Sc4AsTe3 (Cmmm) by r2SCAN meta-GGA (remark: metallic, and in good metals electrons carry most of the heat) => electronic thermal conductivity κe at 300 K estimated using the Wiedemann-Franz law 16 W m-1 K-1, Pugh ratio (K/G) 1.71, speed of sound (longitudinal) 4.81 km s⁻¹, speed of sound (transverse waves) 2.76 km s⁻¹, mean sound velocity vm 3.06 km s⁻¹, Debye temperature 315 K, minimum lattice thermal conductivity 0.68 W m-1 K-1
Tb3SiBr3 (I4_132) by r²SCAN+rVV10 (remark: metallic, and in good metals electrons carry most of the heat) => charge-carrier thermal conductivity LσT at 300 K calculated with r²SCAN 8.3 W m-1 K-1, Pugh ratio (K/G) 1.55, speed of sound (longitudinal) 3.55 km s⁻¹, speed of sound (transverse waves) 2.09 km s⁻¹, mean sound velocity vm 2.31 km s⁻¹, Debye temperature 229 K, minimum lattice thermal conductivity 0.48 W m-1 K-1
Ti2WNi (P4/mmm) by r2SCAN meta-GGA (remark: metallic, and in good metals electrons carry most of the heat) => electronic thermal conductivity κe at 300 K estimated using the Wiedemann-Franz law 30 W m-1 K-1, Pugh ratio (K/G) 3.16, speed of sound (longitudinal) 5.19 km s⁻¹, speed of sound (transverse waves) 2.45 km s⁻¹, mean sound velocity vm 2.76 km s⁻¹, Debye temperature 335 K, minimum lattice thermal conductivity 0.94 W m-1 K-1
LaAu2 (P6/mmm) by r2SCAN meta-GGA (remark: metallic, and in good metals electrons carry most of the heat) => electronic thermal conductivity κe at 300 K estimated using the Wiedemann-Franz law 23 W m-1 K-1, Pugh ratio (K/G) 5.15, speed of sound (longitudinal) 2.95 km s⁻¹, speed of sound (transverse waves) 1.16 km s⁻¹, mean sound velocity vm 1.31 km s⁻¹, Debye temperature 135 K, minimum lattice thermal conductivity 0.35 W m-1 K-1
CaCuAuSi2 (I-4m2) by r2SCAN meta-GGA (remark: metallic, and in good metals electrons carry most of the heat) => electronic thermal conductivity κe at 300 K estimated using the Wiedemann-Franz law 70 W m-1 K-1, Pugh ratio (K/G) 2.01, speed of sound (longitudinal) 5.03 km s⁻¹, speed of sound (transverse waves) 2.75 km s⁻¹, mean sound velocity vm 3.07 km s⁻¹, Debye temperature 352 K, minimum lattice thermal conductivity 0.87 W m-1 K-1
CuZnAl4 (I4_1/amd) by r2SCAN meta-GGA (remark: metallic, and in good metals electrons carry most of the heat) => electronic thermal conductivity κe at 300 K estimated using the Wiedemann-Franz law 100 W m-1 K-1, Pugh ratio (K/G) 1.66, speed of sound (longitudinal) 6.46 km s⁻¹, speed of sound (transverse waves) 3.73 km s⁻¹, mean sound velocity vm 4.14 km s⁻¹, Debye temperature 485 K, minimum lattice thermal conductivity 1.2 W m-1 K-1
Co2Pt3 (I4/mmm) by r2SCAN meta-GGA (remark: metallic, and in good metals electrons carry most of the heat) => κe at 300 K (Wiedemann–Franz, PBEsol) 170 W m-1 K-1, Pugh ratio (K/G) 2.41, speed of sound (longitudinal) 4.66 km s⁻¹, speed of sound (transverse waves) 2.41 km s⁻¹, mean sound velocity vm 2.70 km s⁻¹, Debye temperature 335 K, minimum lattice thermal conductivity 0.92 W m-1 K-1
TaNb4C4 (I4/m) by r2SCAN meta-GGA (remark: metallic, and in good metals electrons carry most of the heat) => electronic thermal conductivity κe at 300 K estimated using the Wiedemann-Franz law 21 W m-1 K-1, Pugh ratio (K/G) 1.57, speed of sound (longitudinal) 7.33 km s⁻¹, speed of sound (transverse waves) 4.30 km s⁻¹, mean sound velocity vm 4.77 km s⁻¹, Debye temperature 615 K, minimum lattice thermal conductivity 1.7 W m-1 K-1
RuSi (P2_1/c) by r2SCAN meta-GGA (remark: metallic, and in good metals electrons carry most of the heat) => electronic thermal conductivity κe at 300 K estimated using the Wiedemann-Franz law 15 W m-1 K-1, Pugh ratio (K/G) 2.34, speed of sound (longitudinal) 6.33 km s⁻¹, speed of sound (transverse waves) 3.30 km s⁻¹, mean sound velocity vm 3.69 km s⁻¹, Debye temperature 469 K, minimum lattice thermal conductivity 1.3 W m-1 K-1
Mg3CuAl3Ge2 (P-62m) by r2SCAN meta-GGA (remark: metallic, and in good metals electrons carry most of the heat) => electronic thermal conductivity κe at 300 K estimated using the Wiedemann-Franz law 34 W m-1 K-1, Pugh ratio (K/G) 1.67, speed of sound (longitudinal) 5.97 km s⁻¹, speed of sound (transverse waves) 3.45 km s⁻¹, mean sound velocity vm 3.83 km s⁻¹, Debye temperature 441 K, minimum lattice thermal conductivity 1.1 W m-1 K-1
beta-SrSi2 by r2SCAN meta-GGA (remark: metallic, and in good metals electrons carry most of the heat) => electronic thermal conductivity κe at 300 K estimated using the Wiedemann-Franz law 23 W m-1 K-1, Pugh ratio (K/G) 1.38, speed of sound (longitudinal) 5.70 km s⁻¹, speed of sound (transverse waves) 3.46 km s⁻¹, mean sound velocity vm 3.83 km s⁻¹, Debye temperature 402 K, minimum lattice thermal conductivity 0.88 W m-1 K-1 [experiment: SrSi2 (P4332): mean speed of sound = 3.62 km/s (polycrystal, average speed of the Debye model), Debye temperature = 380 K (polycrystal, from elastic constants, quoted from Hashimoto et al.)]
Mg4In2N (I4_1/amd) by r2SCAN meta-GGA (remark: metallic, and in good metals electrons carry most of the heat) => electronic thermal conductivity κe at 300 K estimated using the Wiedemann-Franz law 63 W m-1 K-1, Pugh ratio (K/G) 1.34, speed of sound (longitudinal) 5.45 km s⁻¹, speed of sound (transverse waves) 3.33 km s⁻¹, mean sound velocity vm 3.68 km s⁻¹, Debye temperature 417 K, minimum lattice thermal conductivity 0.98 W m-1 K-1